DFT results

With LAK, we obtain for Ti2CrN3 (space group I4/mmm) ((001)-plane biaxial strain: -1.5%) a volume per atom of 9.4 Å³/atom. With r2SCAN+D3(BJ), we obtain for ScSb3Se4TeS (space group Pm) a volume per atom of 27.3 Å³/atom. With r2SCAN, we obtain for InB3Al4N8 (space group R3m) a volume per atom of 9.3 Å³/atom. Calculations on CdGe4Se5 (space group I4/mmm) with LDA yield a volume per atom of 21.8 Å³/atom. With HISS, we obtain for NbMnAl (space group P63/mmc) (no spin) a volume per atom of 14.5 Å³/atom. Calculations on NbPd2 (space group Immm) ((001)-plane biaxial strain: +1.2%) with HSE06 yield a volume per atom of 15.7 Å³/atom. Calculations on In2Al2Ga2Te5Se (space group Cm) (+1.5% uniaxial strain along [010]) with HSE06+D3 yield a volume per atom of 32.2 Å³/atom. With PET-OMAD-S (machine-learned potential), we obtain for Ca5PdAg4 (space group P4/mmm) ([100] axis strained uniaxially by +1%) a volume per atom of 23.5 Å³/atom. Calculations on Y4Si5Ge (space group C2/m) ([001] axis strained uniaxially by -1%) with r2SCAN yield a volume per atom of 20.2 Å³/atom. With rev-vdW-DF2, we obtain for selenious anhydride (space group P212121) (1 GPa) a volume per atom of 13.9 Å³/atom. Experiment gives SeO2 (P42/mbc) at ambient pressure a volume of 14.75 Å³/atom (286 K, diffraction). With MACE-MPA-0 (machine-learned potential), we obtain for K3FeO4 (space group I4/mmm) a volume per atom of 18.1 Å³/atom. Measurements on K3FeO4 (Pnma) find a volume of 17.15 Å³/atom (diffraction). Calculations on SrCaO4 (space group C2/m) with PBEsol yield a volume per atom of 13.6 Å³/atom. With r2SCAN, we obtain for MgBeZn4S6 (space group Cm) a volume per atom of 19.1 Å³/atom. With PBEsol, we obtain for Al7P2Bi3Sb2 (space group Cm) a volume per atom of 27.4 Å³/atom. Calculations on antiperovskite La3InN (space group Pm-3m) with r2SCAN yield a volume per atom of 27.1 Å³/atom. In the lab, it shows a volume of 26.96 Å³/atom (diffraction). With PET-OMat-S+D3(BJ) (machine-learned potential), we obtain for C6H8N2O2 (space group P21/c) (remark: doubtful: it relaxed to a cell whose proportions differ from the given one's by over 8%) a volume per atom of 8.7 Å³/atom. Experiment gives it a volume of 8.64 Å³/atom (173 K, diffraction). With CHGNet 0.3.0 (machine-learned potential), we obtain for HfZr2O (space group C2) (6 GPa) a volume per atom of 17.1 Å³/atom. Calculations on U2Hf (space group P6/mmm) with LDA+SOC yield a volume per atom of 19.2 Å³/atom. With r2SCAN, we obtain for Ca3Se2S (space group Pm) a volume per atom of 29.3 Å³/atom. With MS-B86bl, we obtain for D022 zirconium trialuminide a volume per atom of 17.7 Å³/atom. Calculations on Ba4Co4SiGe3 (space group I4mm) ((001)-plane biaxial strain: +0.5%) with PET-OMAD-S (machine-learned potential) yield a volume per atom of 26.4 Å³/atom. Calculations on ZnSiP2 (space group Pna21) with PET-OMAD-S (machine-learned potential) yield a volume per atom of 18.7 Å³/atom. With rev-vdW-DF2, we obtain for AlSeCl (space group Pmmn) a volume per atom of 21.7 Å³/atom. Calculations on LaTiP2 (space group R-3m) with PET-MAD-S 1.6 (machine-learned potential) yield a volume per atom of 20.7 Å³/atom.